## CoZr<sub>2</sub> in I4/mcm, no. 140
hybrid DFT (HSE06) results
cell length a: 6.346 Å
unit-cell parameter c: 5.755 Å
expt.: a = 6.367, c = 5.513 Å (CuAl2 type)

## Mo<sub>3</sub>Mn<sub>2</sub>O<sub>8</sub> in P6<sub>3</sub>mc, no. 186
HSEsol results
calculated smallest valence-to-conduction band separation at the same k-point: 2.56 eV

## YNaTe<sub>4</sub>O<sub>10</sub> in P4<sub>2</sub>/nbc, no. 133
vdW-DF2 results
atomic volume: 18.3 Å^3/atom
expt.: volume 16.82 Å³/atom (298 K, diffraction)

## YCl3 in C2/m
revTPSS results
formation energy per atom: -2.37 eV atom⁻¹
expt.: formation enthalpy -234.8 kcal/mol (298 K, solution calorimetry)

## TaBiO<sub>4</sub> in Pnna, no. 52
DFT-PBEsol results
atomic volume: 13.8 Å^3/atom
expt.: volume 13.72 Å³/atom (diffraction)

## Tl<sub>2</sub>Te<sub>3</sub> in Cc, no. 9
r2SCAN+D3 results
remark: D3 may have made this false
atomic volume: 36.7 Å^3/atom
expt.: volume 32.91 Å³/atom (diffraction)

## Nb<sub>2</sub>K<sub>3</sub>AsSe<sub>11</sub> in Cc, no. 9
DFT (r2SCAN) results
formation energy per atom: -0.86 eV atom⁻¹

## ZnCr2O4 in Fd-3m
r2SCAN+D4 results
remark: in its own antiferromagnetic order
net magnetic moment μ: 0.00 Bohr magnetons per atom

## LBO (LiB<sub>3</sub>O<sub>5</sub>) in Pna2<sub>1</sub>, no. 33
revPBE results
remark: it relaxed far from the starting structure
cell length a: 9.688 Å
unit cell dimension b: 7.653 Å
unit-cell parameter c: 4.865 Å
expt.: a = 8.452, b = 7.387, c = 5.202 Å (148 K, diffraction, on the paper's own axes)

## zinc-blende AlN
vdW-DF-cx results
formation energy per atom: -1.52 eV atom⁻¹
expt.: AlN (P63mc): formation enthalpy -318 kJ/mol, or -1.648 eV/atom (298.15 K)

## AlNb<sub>2</sub>C MAX phase
r2SCAN-L results
remark: without LO-TO splitting
highest Γ-point phonon frequency: 621 cm⁻¹

## grossite (Al<sub>4</sub>CaO<sub>7</sub>)
DFT-PBEsol results
calculated electronic band gap: 4.10 eV

## CsCl-type ZnTm
PBE+D3 results
formation energy per atom: -0.35 eV atom⁻¹

## orthorhombic GeS2 in Fdd2
r2SCANh results
cell length a: 11.197 Å
unit cell dimension b: 22.659 Å
unit-cell parameter c: 7.876 Å
expt.: a = 11.66, b = 22.34, c = 6.86 Å (diffraction, on the paper's own axes)

## calcite (CaCO<sub>3</sub>)
DFT-PBEsol results
calculated electronic band gap: 5.05 eV

## InAs
BEEF-vdW results
C<sub>33</sub>: 66.4 GPa
C<sub>44</sub>: 32.1 GPa
C<sub>66</sub>: 32.1 GPa
expt.: C44 39.6 GPa